1. Ag3Cu3Sn2 (Amm2): DFT (LDA) DOS within ~0.2 eV of E_F 0.263 states/eV per atom
2. Pt (platinum), ε_biax = -1% in the (001) plane: DFT-PBE DOS within ~0.2 eV of E_F 1.870 states/eV per atom, average v_F 4.018 10⁵ m/s, strain energy per atom 1.717 meV/atom, mean in-plane stress σ_∥ (positive = tensile) -2.068 GPa
3. ordered PtSi0.5Ge1.5 (Cm): DFT-PBEsol DOS within ~0.2 eV of E_F 0.347 states/eV per atom
4. Ir2ZnSi2 (P-3m1), +1% biaxial strain in the (0001) plane: DFT-PBE DOS within ~0.2 eV of E_F 0.318 states/eV per atom, strain energy per atom 0.568 meV/atom
5. Cd4As2S (P3m1): DFT-PBE DOS within ~0.2 eV of E_F 0.085 states/eV per atom
6. NiCu4Al2 (R3m): DFT-PBEsol DOS within ~0.2 eV of E_F 0.400 states/eV per atom
7. Th3Si2 (P4/mbm), +2% biaxial strain in (100), no Poisson relaxation: DFT-PBEsol DOS within ~0.2 eV of E_F 0.869 states/eV per atom, strain energy per atom 13.79 meV/atom, mean in-plane stress σ_∥ (positive = tensile) 4.186 GPa
8. CsHfF3 (Pm-3m): DFT-PBE DOS within ~0.2 eV of E_F 0.842 states/eV per atom, second-order elastic constant C11 90.81 GPa, second-order elastic constant C12 41.33 GPa, second-order elastic constant C44 -11.52 GPa
9. TlGaSeTe (P4mm): DFT-r2SCAN DOS within ~0.2 eV of E_F 0.366 states/eV per atom, average v_F 7.037 10⁵ m/s
10. Sr2FeTeO6 (Fm-3m): DFT-PBE (remark: doubtful) DOS within ~0.2 eV of E_F 0.253 states/eV per atom, spin polarization near the Fermi level -90.08 %
11. PdCuAuSn (Pmm2), ε_biax = -3.6% in the (100) plane: DFT-r2SCAN DOS within ~0.2 eV of E_F 0.325 states/eV per atom, strain energy per atom 22.38 meV/atom, mean in-plane stress σ_∥ (positive = tensile) -6.556 GPa
12. Ga3PNSb (Imm2): DFT-PBE DOS within ~0.2 eV of E_F 0.217 states/eV per atom
13. α-zirconium: DFT-PBE DOS within ~0.2 eV of E_F 1.016 states/eV per atom, shear modulus (VRH average) 34.14 GPa, Hill-averaged Young's modulus 91.32 GPa, second-order elastic constant C11 143.4 GPa, second-order elastic constant C12 64.89 GPa, second-order elastic constant C13 66.05 GPa; vs observed: shear modulus 35 GPa (hcp), Young's modulus 96 GPa (hcp), C11 144 GPa (experimental value quoted from Landolt-Börnstein), C12 72.8 GPa (single crystal, ultrasonic), C13 67 GPa (single crystal)
14. HfZrVSe6, sheet: DFT (LDA) DOS within ~0.2 eV of E_F 0.708 states/eV per atom, spin polarization near the Fermi level 40.30 %, maximum site-projected spin moment 1.552 μ_B
15. MoN (molybdenum mononitride) (P-62m): DFT-PBEsol DOS within ~0.2 eV of E_F 0.815 states/eV per atom
16. GaB3N2As2 (R3m): vdW-DF-C09 DOS within ~0.2 eV of E_F 0.022 states/eV per atom
17. Sr2ZrMoO6 (P4/mmm): optB88-vdW DOS within ~0.2 eV of E_F 0.276 states/eV per atom
18. MgAlCH (P4/mmm), -0.75% [110] uniaxial strain: RPBE DOS within ~0.2 eV of E_F 0.113 states/eV per atom, strain energy per atom 0.277 meV/atom, σ_uniaxial (tensile > 0) -1.167 GPa
19. CdCrSi (C2): DFT-PBE (remark: doubtful) DOS within ~0.2 eV of E_F 0.583 states/eV per atom, spin polarization near the Fermi level -15.30 %, maximum site-projected spin moment 1.475 μ_B
20. KGaO2 (P4/mmm): DFT (LDA) DOS within ~0.2 eV of E_F 0.170 states/eV per atom, average v_F 3.100 10⁵ m/s
21. CaMoO3 (Cmcm), ε_biax = -3% in the (001) plane: DFT-PBEsol DOS within ~0.2 eV of E_F 0.409 states/eV per atom, mean in-plane stress σ_∥ (positive = tensile) -12.07 GPa
22. Fe2Pd3Ag3 (P4mm): DFT-PBEsol DOS within ~0.2 eV of E_F 1.294 states/eV per atom, spin polarization near the Fermi level -75.97 %, maximum site-projected spin moment 3.299 μ_B
23. Li2PbGa (P4/mmm): DFT-PBE (remark: doubtful: the k-mesh, or the interpolation on it, may be too coarse) DOS within ~0.2 eV of E_F 0.306 states/eV per atom, average v_F 9.296 10⁵ m/s
24. HgGeSbBi (R3m): DFT (LDA) DOS within ~0.2 eV of E_F 0.402 states/eV per atom, average v_F 4.780 10⁵ m/s
25. VGaP (P-62m): DFT (LDA) DOS within ~0.2 eV of E_F 0.734 states/eV per atom
26. Sn3Ge2 (P4/mbm), +0.5% uniaxial strain along [110]: DFT-PBE DOS within ~0.2 eV of E_F 0.492 states/eV per atom
27. LiAg5Ge2 (Pm), cell parameters taken from LiAg5Sn2: DFT-PBEsol DOS within ~0.2 eV of E_F 0.282 states/eV per atom
28. SrCuZnGe2 (I-4m2), ε_biax = +0.75% in the (001) plane: DFT-PBEsol DOS within ~0.2 eV of E_F 0.242 states/eV per atom, strain energy per atom 0.490 meV/atom
29. ordered InAs0.5Sb0.5 (R-3m): DFT-PBEsol DOS within ~0.2 eV of E_F 0.544 states/eV per atom, average v_F 7.947 10⁵ m/s
30. WSnSe4, sheet: DFT-PBE DOS within ~0.2 eV of E_F 0.429 states/eV per atom
31. Sr2HfNbO6 (P4/mmm): DFT-PBEsol DOS within ~0.2 eV of E_F 0.210 states/eV per atom
32. 1T-cobalt ditelluride: LDA+SOC DOS within ~0.2 eV of E_F 0.529 states/eV per atom, average v_F 5.129 10⁵ m/s